Simulation summary

Hf8Ni4As3P (Cm), +0.75% isotropic strain within the (001) plane by DFT-r2SCAN -> atomic volume 16.9 Å^3/atom
Ag3BiSe4 (P-43m) by DFT (LDA) -> atomic volume 26.3 Å^3/atom
BaNi2Sb2 (I4/mmm) by BEEF-vdW -> atomic volume 23.5 Å^3/atom
Co2AgSb4 (R-3m) by PET-OMat-S (machine-learned potential) -> atomic volume 20.5 Å^3/atom
InGa2Te3 (C2/m) by rev-vdW-DF2 -> atomic volume 32.2 Å^3/atom
Mn2Ga5 (P4/mbm) by DFT-r2SCAN (remark: doubtful) -> atomic volume 14.9 Å^3/atom [experimental value: volume = 15.19 Å³/atom (293 K, diffraction)]
ZrGeO4 (I4_1/a), -0.5% isotropic strain within the (001) plane by DFT-r2SCAN -> atomic volume 10.4 Å^3/atom [experimental value: unstrained ZrGeO4 (I41/a): volume = 10.41 Å³/atom (diffraction)]
SrCoGaO6 (P-31c) by PET-OMat-S (machine-learned potential) -> atomic volume 13.3 Å^3/atom
Dy5Mn9As7 (P-6) by DFT-PBE -> atomic volume 16.8 Å^3/atom
Al3GaP4S12Se4 (P1), -1% biaxial strain in the (001) plane by PET-MAD-S 1.6 (machine-learned potential) -> atomic volume 23.7 Å^3/atom
SnZnGe2O6 (R3), R3 atomic arrangement with 42% mixed pairs by DFT-PBEsol -> atomic volume 13.9 Å^3/atom
Ag2InAsS4 (C2) by PET-MAD-S 1.6 (machine-learned potential) -> atomic volume 24.6 Å^3/atom
HgN3 (P2_1/c) by r2SCAN+D3(BJ) -> atomic volume 16.1 Å^3/atom
Ti5WRu4 (P4/mmm), pressure: 4 GPa by MACE-MPA-0 (machine-learned potential) -> atomic volume 14.6 Å^3/atom
MgZn5S6 (C222), -2% uniaxial strain parallel to [001] by DFT-r2SCAN -> atomic volume 19.9 Å^3/atom
Sb2B3N5 (I-4m2) by DFT-r2SCAN -> atomic volume 9.3 Å^3/atom
C8H4N2 (P2_1/c) by HSE06+D3 -> atomic volume 11.4 Å^3/atom [experimental value: volume = 11.77 Å³/atom (293 K, diffraction)]
SrTiH4 (R-3m) by rMS-RPBEl -> atomic volume 11.0 Å^3/atom
IrS2 (R-3m) by DFT (LDA) -> atomic volume 17.6 Å^3/atom [experimental value: IrS2 (Pnma): volume = 16.54 Å³/atom (diffraction)]
Sn3S2Te (Immm) by r2SCAN-L -> atomic volume 27.3 Å^3/atom
TiTe2 (P6_3/mmc) by vdW-DF3-opt1 -> atomic volume 27.0 Å^3/atom [experimental value: TiTe2 (P-3m1): volume = 26.76 Å³/atom (diffraction)]
Cr2TaMoC4 (Pmm2), -0.75% uniaxial strain along [010] by DFT-PBEsol -> atomic volume 9.4 Å^3/atom
SbAl4PAs4 (Imm2), pressure: 4 GPa by DFT-PBEsol -> atomic volume 22.8 Å^3/atom
CaLu2O4 (Fd-3m) by DFT-HSE06 -> atomic volume 15.1 Å^3/atom [experimental value: CaLu2O4 (Pnma): volume = 13.29 Å³/atom (diffraction)]
B2 RhIn by OFR2 -> atomic volume 16.3 Å^3/atom [experimental value: volume = 16.32 Å³/atom (diffraction)]
Cr3Pt (Pm-3m) by rMS-RPBEl -> atomic volume 12.3 Å^3/atom [experimental value: Cr3Pt (Pm-3n): volume = 13.08 Å³/atom (diffraction)]
Cr4BC (I422) by DFT-r2SCAN -> atomic volume 9.0 Å^3/atom
Ba5Bi2OSe (P4/mmm) by SevenNet-0+D3(BJ) (machine-learned potential) -> atomic volume 38.0 Å^3/atom
Pd8AuGe2 (C2/m), +3% biaxial strain in the (001) plane by DFT-r2SCAN -> atomic volume 15.8 Å^3/atom
AgCN (R3m), +1% isotropic strain within the (11-20) plane by HSE06+D3 -> atomic volume 20.4 Å^3/atom
Cs2SnClBr5 (I4mm) by DFT-HSE06 -> atomic volume 37.7 Å^3/atom
B7N4P3 (I-4m2), +3% uniaxial strain parallel to [100] by PET-MAD-S 1.6 (machine-learned potential) -> atomic volume 8.3 Å^3/atom